Simulation summary

| Formula | Symmetry | Case | Theory | Remark | top zone-centre optical mode [cm-1] | measured |
|---|---|---|---|---|---|---|
| indium gallium telluride InGaTe2 | I222 | (001) in-plane biaxial strain of -4.5%, no out-of-plane cell relaxation | PBE | without LO-TO splitting | 205 | - |
| magnesium zinc oxide MgZnO2 | P-4m2 | sheared by +4.5% between the [100] and [001] axes | PBE | without LO-TO splitting | 522 | - |
| Mg5SSe4 | R3m | - | PET-OMat-S (machine-learned potential) | without LO-TO splitting | 363 | - |
| Ga-Li compound Ga3Li | Pm-3m | (111)-plane biaxial strain: -0.8% | PBE | without LO-TO splitting | 305 | - |
| magnesium mercury selenide MgHgSe2 | R3m | (0001) in-plane biaxial strain of +1.6%, no out-of-plane cell relaxation | MACE-MPA-0 (machine-learned potential) | without LO-TO splitting | 253 | - |
| Lu2YAlO6 | I4/m | - | MACE-MPA-0 (machine-learned potential) | without LO-TO splitting | 821 | - |
| SrAl2ZrO6 | P4/mmm | - | MACE-MPA-0 (machine-learned potential) | without LO-TO splitting | 820 | - |
| Ag6S2HCl | C2 | - | PET-OMat-S (machine-learned potential) | without LO-TO splitting | 1196 | - |
| indium scandium oxide InScO3 | P63/mmc | with the lattice vectors of InGaO3 | PBEsol | without LO-TO splitting | 739 | - |
| potassium germanium fluoride | P-3m1 | uniaxial [0001] strain of -1.5% | PBEsol | without LO-TO splitting | 584 | unstrained K2GeF6 (P-3m1): highest zone-centre phonon = 630 cm⁻¹ (powder, Raman) |
| ScBiO2Se | I4mm | - | MACE-MPA-0+D3(BJ) (machine-learned potential) | without LO-TO splitting | 500 | - |
| In3Ga3P5As | P3m1 | - | PET-MAD-S 1.6 (machine-learned potential) | without LO-TO splitting | 376 | - |
| hexagonal-diamond germanium | P63/mmc | under an applied pressure of 3 GPa | r2SCAN | without LO-TO splitting | 311 | Ge (4-layer polytype, P63/mmc) at ambient pressure: highest zone-centre phonon = 299 cm⁻¹ (powder, Raman) |
| cadmium zinc oxide CdZnO2 | P3m1 | - | MACE-MPA-0 (machine-learned potential) | without LO-TO splitting | 512 | - |
| AuBiO2 | P3m1 | - | MACE-MPA-0 (machine-learned potential) | doubtful: it relaxed to a cell whose proportions differ from the given one's by over 8%; without LO-TO splitting | 358 | - |
| yttrium scandium gallium nitride Y2Sc2GaN5 | R3m | - | PET-OMat-S (machine-learned potential) | without LO-TO splitting | 609 | - |
| Mo-Ru compound MoRu | P-6m2 | under an applied pressure of 7.5 GPa | PET-OMat-S (machine-learned potential) | without LO-TO splitting | 192 | - |
| Al4P3Sb | R3m | - | GFN1-xTB (tight binding) | without LO-TO splitting | 457 | - |
| hafnium titanium nitride HfTi4N5 | I4/m | - | PET-OMat-S (machine-learned potential) | without LO-TO splitting | 598 | - |
| rutile TiO2 | P42/mnm | -1.5% biaxial strain in the (100) plane | LDA | without LO-TO splitting | 826 | unstrained TiO2 (rutile, P42/mnm): highest zone-centre phonon = 24.78 THz (B2g mode, Raman scattering) |
| cuprite red copper oxide | - | (001) in-plane biaxial strain of +2.4%, no out-of-plane cell relaxation | AM05 | without LO-TO splitting | 605 | unstrained Cu2O (cuprite, Pn-3m): highest zone-centre phonon = 605 cm⁻¹ (single crystal, infrared reflectance with Kramers-Kronig transformation) |
| HfSeTe | - | ultrathin sheet, +3.6% in-plane biaxial strain | PET-OMat-S (machine-learned potential) | without LO-TO splitting | 185 | - |
| lead strontium tin oxide PbSrSn2O6 | Fm-3m | - | MACE-MPA-0 (machine-learned potential) | without LO-TO splitting | 737 | - |
| strontium titanium nitride SrTiN2 | P4/nmm | - | PBEsol | without LO-TO splitting | 812 | - |